Calculated properties

When ZrSi$_2$O$_6$ in C222 (at 2 GPa) is calculated with PBEsol, the volume per atom is 16.8 Å³/atom.
When MgCdZn2O4 in Pm is calculated with PBE, the volume per atom is 13.4 Å³/atom.
We ran MACE-MPA-0 (machine-learned potential) on CoCuSi2 in Pmn21 (-1.5% biaxial strain in the (100) plane) and found that its volume per atom is 12.4 Å³/atom.
We ran PET-OMat-S (machine-learned potential) on Al2AsSb in P3m1 and found that its volume per atom is 26.8 Å³/atom.
We ran PET-OMat-S (machine-learned potential) on Fe$_6$TeSe$_5$ in R3 (at 2 GPa) (remark: doubtful: it relaxed to a cell whose proportions differ from the given one's by over 8%) and found that its volume per atom is 15.9 Å³/atom.
When GeSi3 in P2/m is calculated with PBE, the volume per atom is 21.3 Å³/atom.
We ran PBEsol on Ca₂AuN in Fm3̄m, #225 (under 5 GPa pressure) and found that its volume per atom is 17.4 Å³/atom. Measurements on Ca2AuN (Cmcm) at ambient pressure find a volume of 19.89 Å³/atom (diffraction).
When ordered Mg$_{0.4}$Zn$_{0.6}$O in R3m (-3% biaxial strain in the (10-10) plane) is calculated with PBEsol, the volume per atom is 11.5 Å³/atom.
We ran GFN1-xTB (tight binding) on TaSi3C4 in P3m1 and found that its volume per atom is 11.9 Å³/atom.
We ran MACE-MPA-0 (machine-learned potential) on Ba2AlTaO6 in Fm-3m (started as Fm-3m) and found that its volume per atom is 13.0 Å³/atom.
When ordered Mg$_{0.75}$Zn$_{0.25}$O in Cmmm is calculated with SevenNet-l3i5 (machine-learned potential), the volume per atom is 9.8 Å³/atom.
We ran PBEsol on GeHf$_2$O$_6$ in C222 (+0.5% biaxial strain in the (100) plane) and found that its volume per atom is 21.8 Å³/atom.
We ran PW91 on Zr3Ti2N5 in I4/mmm and found that its volume per atom is 11.3 Å³/atom.
When intermetallic TiNb$_3$Ru$_6$Al$_2$ in P-3m1 is calculated with PET-OMat-S (machine-learned potential), the volume per atom is 15.1 Å³/atom.
When ordered Ge$_{0.5}$Sn$_{0.5}$O$_2$ in Cmmm is calculated with MACE-MPA-0 (machine-learned potential), the volume per atom is 11.1 Å³/atom.
We ran PBEsol on gold indium antimonide (Au$_2$In$_3$Sb) in R3m (+2% biaxial strain in the (0001) plane) and found that its volume per atom is 24.3 Å³/atom.
When ordered W$_{0.75}$Mo$_{0.25}$O$_3$ in P4mm is calculated with PBE, the volume per atom is 14.4 Å³/atom.
When intermetallic MnFePtCo in P4mm (+1.2% biaxial strain in the (100) plane) is calculated with PET-OMat-S (machine-learned potential), the volume per atom is 13.4 Å³/atom.
When niobium molybdenum arsenide (NbMoAs$_2$) in Pmm2 (+2% biaxial strain in the (010) plane) is calculated with PET-OMAD-S (machine-learned potential), the volume per atom is 16.8 Å³/atom.
When intermetallic Sr$_2$Hg$_4$CdIn in R-3m is calculated with PET-MAD-S 1.6 (machine-learned potential), the volume per atom is 26.4 Å³/atom.
We ran rVV10 on BiGe2SbTe5 in P3m1 and found that its volume per atom is 32.1 Å³/atom.
When cubic perovskite barium zirconium oxide is calculated with PBE, the volume per atom is 15.1 Å³/atom. When it is measured, the volume is 14.73 Å³/atom (diffraction).
When CaCrO4 in I41/amd (-0.75% biaxial strain in the (001) plane) is calculated with PBE, the volume per atom is 14.0 Å³/atom. Measurements on unstrained CaCrO4 (I41/amd) find a volume of 13.89 Å³/atom (diffraction).
We ran PBE+U on cesium nickel oxide (Cs$_6$NiO$_4$) in P6$_3$mc and found that its volume per atom is 29.8 Å³/atom.